Calculated properties

rhombohedral Mg3Ga2O6 (space group No. 160) by G0W0+BSE -> refractive index at 589 nm with excitons 1.787
scheelite CaWO4, +6.75% [110]/[001] shear strain by HSE06 -> onset of strong absorption (10 per μm) 5.971 eV, reflectance at 589 nm 11.31 %, refractive index at 589 nm 2.013, extinction coefficient at 589 nm 0.000, refractive index at 193 nm 2.919, extinction coefficient at 193 nm 1.056; vs observed: unstrained CaWO4 (scheelite, I41/a): refractive index 1.9368 (single crystal)
C4H4TlI3N2 (space group P-1), -1.5% uniaxial strain along [010] by HSE06+D3(BJ) -> calculated smallest direct gap 2.940 eV
LaZnPTe (space group R-3m) by vdW-DF-C09 (remark: doubtful: it includes the strain energy of another functional's geometry) -> energy of formation -0.8 eV/atom
orthorhombic UAu2 (space group No. 65), +3% biaxial strain in (001), no Poisson relaxation by r2SCAN -> net moment 0.0 μB/atom
orthorhombic Cu5In2 (space group No. 66) by PET-OMat-S (machine-learned potential) -> lowest optical phonon at the zone centre (negative if imaginary) 32.48 cm⁻¹
Sr2PdLiAs2 (space group Pmma) by PBEsol -> energy of formation -1.0 eV/atom
1T-SnSe2 (space group P-3m1) by r2SCAN+rVV10 -> density 5.816 g/cm³, mean distance to the nearest neighbour 2.713 Å, lattice constant a 3.826 Å, lattice constant c 6.232 Å, shortest distance from Sn to another atom 2.713 Å; vs observed: density 6.01 g/cm³ (trigonal), a = 3.811, c = 6.141 Å (diffraction)
triclinic C6H18N8O6Se2 (space group No. 2) by rVV10 -> volume 9 Å³/atom
rhombohedral Nb2IrGa3 (space group No. 166) by PET-OMat-S (machine-learned potential) -> lowest optical phonon at the zone centre (negative if imaginary) 55.25 cm⁻¹
MnIr7 (space group I4/mmm) by HSE06 -> net moment 0.0 μB/atom
monoclinic Mn2Ge4SeTe5 (space group No. 12) by PBEsol (remark: not the ground state) -> volume 24 Å³/atom
cubic SiN2 (space group No. 205), under biaxial strain of -1.2% in the (001) plane by HSE06 -> calculated band gap 7.0 eV
monoclinic Cd3Hg2Se3TeS (space group No. 8) by PET-OMat-S (machine-learned potential) -> bulk modulus 42 GPa
Fe6AlGe (space group P-6m2), spins ferromagnetic by optPBE-vdW -> volume 12 Å³/atom
monoclinic WV2MoSe8 (space group No. 8), under biaxial strain of -2.4% in the (100) plane by rev-vdW-DF2 -> volume 19 Å³/atom
trigonal FePtSe (space group No. 164) by SOGGA -> reflectance at 589 nm 50.58 %, refractive index at 589 nm 3.146, extinction coefficient at 589 nm 2.877, refractive index at 193 nm 1.544, extinction coefficient at 193 nm 2.018
rhombohedral SrI2 (space group No. 166) by LDA (VWN) -> calculated band gap 3.6 eV
monoclinic C14H8O2 (space group No. 14), external pressure of 1 GPa by LDA -> calculated band gap 1.8 eV
V2TeSe6 (space group C2/m) by HSE06 -> net moment 0.3 μB/atom
triclinic C10H6Br2AuI4N2 (space group No. 2) by MS-PBEl (remark: doubtful: it includes the strain energy of another functional's geometry) -> energy of formation 0.1 eV/atom
hexagonal Y2Co6Al3B (space group No. 187) by MVS (remark: doubtful) -> net moment 0.3 μB/atom
cubic NiCuGaAl (space group No. 216) by PBEsol -> density of states within about 0.2 eV of the Fermi level 0.227 states/eV per atom, mean Fermi velocity 10.63 10⁵ m/s, shear modulus (Hill average) 47.88 GPa, Young's modulus (Hill average) 130.2 GPa, elastic constant C11 173.5 GPa, elastic constant C12 144.7 GPa
orthorhombic HgMg4S3Se2 (space group No. 44) by PET-MAD-S 1.6 (machine-learned potential) -> energy of formation -1.3 eV/atom
MoN (space group P63/mmc), +2.4% uniaxial strain along [1-100] by r2SCAN+SOC -> density of states within about 0.2 eV of the Fermi level 0.369 states/eV per atom, energy relative to the unstrained cell 9.107 meV/atom, uniaxial stress, positive in tension 12.11 GPa
trigonal V3Se4Te2 (space group No. 156) by HSE06+D3(BJ) -> net moment 0.4 μB/atom
V4ZnC2As (space group P-6m2), +0.75% uniaxial strain along [11-20] by HSE12s -> calculated band gap 0.0 eV
rhombohedral Pd4ZnO8 (space group No. 166) by PBEsol -> volume 12 Å³/atom
orthorhombic ScHSSe (space group No. 36), under biaxial strain of +3% in the (010) plane by LDA (remark: doubtful) -> hole mass (harmonic mean over directions) 0.648 m_e
trigonal Ga6NP4As (space group No. 156) by SevenNet-l3i5 (machine-learned potential) -> volume 20 Å³/atom
cubic CrBiO3 (space group No. 221) by PBEsol (remark: not the ground state) -> energy of formation -1.5 eV/atom
orthorhombic K2Li4SbAs (space group No. 25), under biaxial strain of +1.5% in the (001) plane by PBEsol -> onset of strong absorption (10 per μm) 2.095 eV, reflectance at 589 nm 32.56 %, refractive index at 589 nm 3.588, extinction coefficient at 589 nm 0.483, refractive index at 193 nm 0.765, extinction coefficient at 193 nm 1.442